DFT results

At the GGA-PBEsol level, the (112̄0) surface plane of PdTeSe (P3m1, No. 156) (film 9.8 angstroms in thickness) shows a DOS within ~0.2 eV of EF of 0.324 states/eV per atom.
At the LDA level, Mn₆MgGe₆ (P6/mmm, No. 191) shows a magnetic moment per atom of 0.85 μ_B/atom. When it is measured, the saturation moment per atom is 0.9385 μB (polycrystal, in a saturating field, 5 K, magnetisation at 9 T).
According to HSE, a sheet of 6H-CdI2 (P-3m1) (1 layer) has a calculated direct band gap of 3.682 eV. Measurements on CdI2 (P63mc) find a smallest direct gap of 3.8 eV (at an unstated temperature, by optical reflectivity, on a single crystal).
According to rev-vdW-DF2, an ultrathin sheet of Janus PtSSe (2-layer slab) (remark: doubtful) has a CBM depth below vacuum of 5.55 eV.
At the PW91 level, the (010) surface plane of GaScY₂N₄ (Cm, No. 8) (film 8.1 angstroms in thickness) (remark: doubtful: it includes the strain energy of another functional's geometry) shows a surface energy per unit area of 2.15 J m⁻².
According to LDA, Vac_Ga× in ZnGaInO₄ (R3m, No. 160) (calculated in a cell of 28 atoms) has a calculated largest energy gap near the Fermi level of 1.542 eV and a calculated E_LUMO − E_HOMO of 0.000 eV. In experiments on undoped ZnGaInO4 (R-3m), the band gap is 3.5 eV (single crystal).
At the GGA-PBEsol level, Si_Ge× in ordered IrSi₀.₂₅Ge₀.₇₅ (R3, No. 146) (32-atom cell, μi = μi(pure element)) shows a defect formation energy of -0.90 eV.
At the GGA-PBEsol level, the (11-20) surface of CaCuAlSb2 (P3m1) (8.8 Å film) shows a surface energy per unit area of 0.55 J m⁻².
According to PBE+D3(BJ), an ultrathin sheet of HfSSe (P3m1, No. 156) (2-layer slab) has a CBM depth below vacuum of 5.06 eV.
At the GGA-PBEsol level, Si_Ge× (site 1 of 3) in ordered WGe₀.₇₅Si₁.₂₅ (Cm, No. 8) (calculated in a cell of 36 atoms) shows a DOS within ~0.4 eV of EF of 0.175 states/eV per atom.
At the GGA-PBE level, the (112̄0) surface plane of ZrSiC₂ (P6₃mc, No. 186) (film 6.6 angstroms in thickness) shows a CBM depth below vacuum of 2.56 eV.
According to PBE+D4, an ultrathin sheet of BiSbSeTe₂ (R3m, No. 160) (1-layer slab) (remark: doubtful: it includes the strain energy of another functional's geometry) has an enthalpy of formation of -0.16 eV per atom.
At the GGA-PBE level, a sheet of Bi2Br3I3 (Cm) (1 layer) (remark: doubtful: it includes the strain energy of another functional's geometry) shows an enthalpy of formation of -0.78 eV per atom.
At the AM05 level, GeC₇ (P4̄3m, No. 215) shows a volume of 7.1 Å^3/atom.
According to LDA, Moᵢ× in MoSiC₂ (R3m, No. 160) (calculated in a cell of 28 atoms) has a DOS within ~0.4 eV of EF of 0.406 states/eV per atom.
According to GGA-PBEsol, the (001) surface plane of AlCoRu (Cmcm, No. 63) (film 10.6 angstroms in thickness) has a DOS within ~0.2 eV of EF of 1.075 states/eV per atom, a spin polarization near the Fermi level of -24.56 % and a largest on-site spin moment of 1.592 μ_B.